CHGNet 0.3.0+D3(BJ) (machine-learned potential) predicts that C₁₇H₁₃F₃O₅S [P1̄, triclinic] (under 0.5 GPa) has a volume per atom of 9.2 A^3/atom. As measured, C17H13F3O5S (P-1) at ambient pressure has a volume of 10.85 Å³/atom (273 K, diffraction). r²SCAN predicts that Co5 Sc1 [P6/mmm, hexagonal] has a volume per atom of 12.9 A^3/atom. r²SCAN gives Ag4CuAuNb2Te8 [I-4m2] (at 4.5 GPa) a volume per atom of 27.4 A^3/atom. r²SCAN gives rocksalt LaBi a volume per atom of 36.9 A^3/atom. PET-OMat-S (machine-learned potential) gives In4Al2Sb3As3 [P-4m2] (+1.2% biaxial strain in the (001) plane) a volume per atom of 31.1 A^3/atom. PET-MAD-S 1.6+D3(BJ) (machine-learned potential) gives CHN5O3 [Cc] (-0.8% uniaxial strain along [001]) a volume per atom of 11.0 A^3/atom. Measurements on unstrained CHN5O3 (Cc) find a volume of 11.22 Å³/atom (173 K, diffraction). PET-MAD-S 1.6 (machine-learned potential) gives Ag1 Au1 Cu4 [C2/m, monoclinic] (-0.5% uniaxial deformation along [010]) a volume per atom of 13.6 A^3/atom. PET-MAD-S 1.6 (machine-learned potential) predicts that In3AlP2Sb2 [Fmm2] has a volume per atom of 28.6 A^3/atom. SevenNet-l3i5 (machine-learned potential) gives Co1 Mn1 Ni6 [Pmm2, orthorhombic] a volume per atom of 11.0 A^3/atom. PBEsol gives AgIn3As2Te2 [P-4m2] a volume per atom of 30.6 A^3/atom. HSE06 predicts that Ni2Mo2Si3Ge [P4mm] has a volume per atom of 12.9 A^3/atom. r²SCAN gives Co1 Fe10 Pd1 [C2/m, monoclinic] (+2% uniaxial deformation along [010]) a volume per atom of 12.1 A^3/atom. r²SCAN predicts that PtCuGaMg [F-43m] has a volume per atom of 14.5 A^3/atom. optB88-vdW gives Cu1 Pd2 Sn1 [P4/mmm, tetragonal] (under 6 GPa) a volume per atom of 15.6 A^3/atom. PBEsol gives A15 Ta3Au [Pm-3n] (-1.2% uniaxial strain along [110]) a volume per atom of 17.3 A^3/atom. Measurements on unstrained Ta3Au (Pm-3n) find a volume of 17.78 Å³/atom (diffraction). r²SCAN predicts that Mn1 Pt1 [P4/mmm, tetragonal] ((100) in-plane biaxial strain of +2%) has a volume per atom of 15.2 A^3/atom. As measured, unstrained Mn1 Pt1 (P4/mmm) has a volume of 13.79 Å³/atom (diffraction). PBEsol predicts that Cd3 Pb1 Se1 Te3 [R3m, rhombohedral] has a volume per atom of 35.5 A^3/atom. MACE-MPA-0 (machine-learned potential) predicts that Co2 Ni1 Sc4 Zn1 [R3̄m, rhombohedral] (+3% uniaxial deformation along [11̄00]) has a volume per atom of 16.3 A^3/atom. MACE-MPA-0 (machine-learned potential) gives ordered TlAlSe₁.₅S₀.₅ [Pm, monoclinic] a volume per atom of 32.5 A^3/atom. PET-OMAD-S+D3(BJ) (machine-learned potential) predicts that C₁₈H₁₀S₂ [P2₁/c, monoclinic] has a volume per atom of 9.8 A^3/atom. When it is measured, the volume is 10.55 Å³/atom (120 K, diffraction). LDA gives Hf2 O1 Zr2 [P4/mmm, tetragonal] a volume per atom of 17.4 A^3/atom. rVV10 predicts that C₄H₁₂CdI₂N₄Se₄ [Fdd2, orthorhombic] has a volume per atom of 16.2 A^3/atom. OFR2 predicts that Hf1 Ni1 Rh1 Zn1 [I4̄m2, tetragonal] has a volume per atom of 14.2 A^3/atom. PBEsol predicts that Ge2 Nb2 Si1 Ti3 Zr1 [Amm2, orthorhombic] ((010) in-plane biaxial strain of -2.4%) has a volume per atom of 15.9 A^3/atom.